Simulation summary

Formula  Space group  System  Theory  Mean atomic volume [A^3/atom]  observed
Rb3TaSe2Po2  Fmm2, No. 42  -  r2SCAN+D3(BJ)-ATM  40.7  -
VPd2Ni  P4/mmm, No. 123  -  DFT-HSE06  13.3  -
In5GaP5As  P3m1, No. 156  under biaxial strain of -2% in the (11-20) plane  r2SCAN+SOC  24.6  -
TiCoAl  I4mm, No. 107  -  DFT-PBEsol  13.3  -
ordered YInSe1.5S1.5  P1, No. 1  -  DFT (LDA)  24.5  -
CsHgBiF6  P3, No. 143  -  DFT-r2SCAN  15.9  -
Sc3Pd2Zn  P4/mmm, No. 123  -  DFT-PBEsol  17.6  -
LaAg3In2  Cmmm  -  DFT-HSE06  22.9  -
CdAl2S4  P-42m  -  DFT-HSE06  22.7  CdAl2S4 (I-4): volume 22.82 Å³/atom (diffraction)
Pb3MgSe2Te2  R3m  -  optB88-vdW  31.5  -
CH3Cl  Cmc21, No. 36  under 6 GPa  optB88-vdW  8.9  -
WRu3N4  Cmm2, No. 35  -  PET-OMat-S (machine-learned potential)  11.6  -